Crystal, Symmetry, System, Theory, Result, measured
Heusler ScPd2In, Fm-3m, -, vdW-DF2, electronic density of states near the Fermi level (within about 0.2 eV) 0.591 states/eV per atom; mean magnitude of the group velocity on the Fermi surface 5.909 10⁵ m/s, -
Ti2CSn MAX phase, -, -, GGA-PBE, electronic density of states near the Fermi level (within about 0.2 eV) 0.472 states/eV per atom, -
NiAs-type SnCu, P6_3/mmc, under biaxial strain of +2.4% in the (0001) plane, r²SCAN, electronic density of states near the Fermi level (within about 0.2 eV) 0.305 states/eV per atom; mean magnitude of the group velocity on the Fermi surface 11.67 10⁵ m/s; Drude plasma energy ħω_p averaged over directions 8.213 eV; basal-plane Drude plasma energy ħω_p 8.499 eV; Drude plasma energy ħω_p along the c axis 7.611 eV; ⟨ρλ⟩ (orientational average) 9.207 10⁻¹⁶ Ω m², -
NiB, Cmcm, +3% biaxial strain in the (001) plane, rev-vdW-DF2, electronic density of states near the Fermi level (within about 0.2 eV) 0.315 states/eV per atom; mean magnitude of the group velocity on the Fermi surface 4.216 10⁵ m/s; strain energy per atom 18.17 meV per atom; avg. in-plane stress (+ = tension) 11.71 GPa, -
TaMo2, P-3m1, -, r²SCAN, electronic density of states near the Fermi level (within about 0.2 eV) 0.481 states/eV per atom; mean magnitude of the group velocity on the Fermi surface 7.356 10⁵ m/s, -
AlNbCP, P3m1, -, AM05, electronic density of states near the Fermi level (within about 0.2 eV) 0.348 states/eV per atom; mean magnitude of the group velocity on the Fermi surface 5.378 10⁵ m/s, -
SrAl2Ga2, P-3m1, -, GGA-PBEsol, electronic density of states near the Fermi level (within about 0.2 eV) 0.491 states/eV per atom; Drude plasma energy ħω_p averaged over directions 4.883 eV; basal-plane Drude plasma energy ħω_p 5.184 eV; Drude plasma energy ħω_p along the c axis 4.219 eV; ⟨ρλ⟩ (orientational average) 14.18 10⁻¹⁶ Ω m²; ab-plane ρ × λ 12.49 10⁻¹⁶ Ω m², -
face-centered cubic Ti, -, -, PW91, electronic density of states near the Fermi level (within about 0.2 eV) 1.638 states/eV per atom; mean magnitude of the group velocity on the Fermi surface 3.594 10⁵ m/s, -
Al3N2Sb, P3m1, -, PW91, electronic density of states near the Fermi level (within about 0.2 eV) 0.170 states/eV per atom, -
AlB2-type MgB2, P6/mmm, at 20 GPa, GGA-PBE, electronic density of states near the Fermi level (within about 0.2 eV) 0.218 states/eV per atom; mean magnitude of the group velocity on the Fermi surface 8.712 10⁵ m/s, -
B2 IrAl, Pm-3m, "(001) plane strained biaxially by -1.5%, remaining dimensions unchanged", r²SCAN, electronic density of states near the Fermi level (within about 0.2 eV) 0.219 states/eV per atom; Drude plasma energy ħω_p averaged over directions 4.369 eV; basal-plane Drude plasma energy ħω_p 4.261 eV; Drude plasma energy ħω_p along the c axis 4.577 eV; ⟨ρλ⟩ (orientational average) 24.47 10⁻¹⁶ Ω m²; ab-plane ρ × λ 27.39 10⁻¹⁶ Ω m², -
TaVN, P3m1, -, r²SCAN, electronic density of states near the Fermi level (within about 0.2 eV) 0.488 states/eV per atom; mean magnitude of the group velocity on the Fermi surface 4.716 10⁵ m/s; G_Hill 132.3 GPa; VRH Young's modulus 340.7 GPa; c11 480.1 GPa; c12 127.3 GPa, -
AuTa, P4/mmm, -, GGA-PBEsol, electronic density of states near the Fermi level (within about 0.2 eV) 0.686 states/eV per atom; mean magnitude of the group velocity on the Fermi surface 6.178 10⁵ m/s; G_Hill 82.16 GPa; VRH Young's modulus 219.2 GPa; c11 324.5 GPa; c12 137.8 GPa, -
zinc-blende Sn0.5Ge0.5, -, -, WC, electronic density of states near the Fermi level (within about 0.2 eV) 0.048 states/eV per atom, -
TiWN, P3m1, -, GGA-PBEsol, electronic density of states near the Fermi level (within about 0.2 eV) 0.397 states/eV per atom; mean magnitude of the group velocity on the Fermi surface 5.469 10⁵ m/s; G_Hill 142.5 GPa; VRH Young's modulus 364.1 GPa; c11 486.6 GPa; c12 128.0 GPa, -
TiNbCN, P3m1, -, GGA-PBEsol, electronic density of states near the Fermi level (within about 0.2 eV) 0.732 states/eV per atom; mean magnitude of the group velocity on the Fermi surface 2.472 10⁵ m/s; G_Hill 118.0 GPa; VRH Young's modulus 310.2 GPa; c11 500.4 GPa; c12 175.4 GPa, "TiNbCN (alloy, Fm-3m): Young's modulus 460 GPa (sound velocity)"